Calculated properties

Crystal & Space group & Case & experimental value & Functional & V/N [A^3/atom] \\
\hline
Nb$_4$C$_3$N & No. 123 & - & - & r2SCAN meta-GGA & 11 \\
In3Ga3Sb2As3P & Cm & - & - & DFT (PBEsol) & 27 \\
Ga$_2$Ag$_3$Ca & No. 65 & - & - & HSE06 hybrid DFT & 20 \\
IrRuZrSc & No. 216 & - & - & DFT-LDA & 16 \\
W$_2$NbHfC$_4$ & No. 25 & - & - & HSE06 hybrid DFT & 11 \\
wolframite-type WMgO$_4$ & - & +2% equibiaxial strain in (001) & unstrained WMgO4 (P2/c): volume = 10.98 Å³/atom (diffraction) & HSE06 hybrid DFT & 11 \\
B$_2$Al$_2$NAs$_2$P & No. 1 & - & - & r2SCAN meta-GGA & 14 \\
Co$_2$Ca$_2$BSi & No. 71 & -1% equibiaxial strain in (100) & - & HSE06 hybrid DFT & 17 \\
ordered Mg$_{0.5}$Hg$_{0.5}$Se & No. 115 & - & - & r2SCAN meta-GGA & 28 \\
Ta$_2$MgO$_6$ & No. 136 & ε_[110] = +1.6%, uniaxial & unstrained Ta2MgO6 (P42/mnm): volume = 11.38 Å³/atom (diffraction) & r2SCAN meta-GGA & 12 \\
antiperovskite SnCa$_3$O & - & +0.75% equibiaxial strain in (110) & unstrained SnCa3O (Pm-3m): volume = 22.59 Å³/atom (diffraction) & HSE06 hybrid DFT & 23 \\
RhScLiAs & No. 216 & - & - & DFT (PBEsol) & 14 \\
NiYP & No. 194 & - & - & PET-OMat-S (machine-learned potential) & 17 \\
NiV$_5$ & No. 2 & - & - & HSE06 hybrid DFT & 13 \\
Ga$_2$SrSi$_2$ & No. 164 & - & - & r2SCAN+rVV10 & 22 \\
Sn$_2$CGe & No. 186 & -1.2% equibiaxial strain in (10-10) & - & HSE06 hybrid DFT & 22 \\
BiCa$_4$Te$_2$Br & No. 139 & - & - & DFT (PBEsol) & 31 \\
GeSi$_5$ & No. 119 & under 3 GPa & - & DFT (PBEsol) & 20 \\
Al$_2$ZnAgLa & No. 119 & - & - & SOGGA & 20 \\
CaRbSbI$_6$ & No. 149 & +0.75% equibiaxial strain in (0001) & - & HSE06 hybrid DFT & 50 \\
AuKRbSb & No. 40 & - & - & DFT (PBEsol) & 35 \\
Mg2SeBr2 & P-3m1 & - & - & PET-OMAD-S+D3(BJ) (machine-learned potential) & 23 \\
CdMgGe$_2$As$_4$ & No. 82 & ε_[100] = +2%, uniaxial & - & DFT (PBEsol) & 25 \\
GaKBr$_3$ & No. 12 & - & - & PET-OMat-S (machine-learned potential) & 38 \\
PbCsBr$_3$ & No. 167 & +1.5% equibiaxial strain in (0001) & unstrained PbCsBr3 (Pnma): volume = 39.66 Å³/atom (293 K, diffraction) & MACE-MPA-0+D3(BJ) (machine-learned potential) & 41 \\
Mg2CdZnTe4 & Cm & +0.75% uniaxial strain along [010] & - & DFT (PBEsol) & 32 \\
GaIn$_2$Cd$_3$P$_3$Se$_3$ & No. 8 & under 1 GPa & - & DFT (PBEsol) & 25 \\
V$_2$O$_5$ & No. 2 & ε_[100] = +2%, uniaxial & unstrained V2O5 (Pmmn): volume = 12.80 Å³/atom (292 K, diffraction) & rVV10 & 13 \\
IrAl2 & Immm & - & - & HSE06 hybrid DFT & 14 \\
ZrSSe & No. 31 & - & - & r2SCAN+rVV10 & 25 \\
Cu$_4$Ni & No. 87 & - & - & PET-OMAD-S (machine-learned potential) & 11 \\
Cu$_3$Rh$_2$ & No. 139 & under 8 GPa & - & PET-OMat-S (machine-learned potential) & 12 \\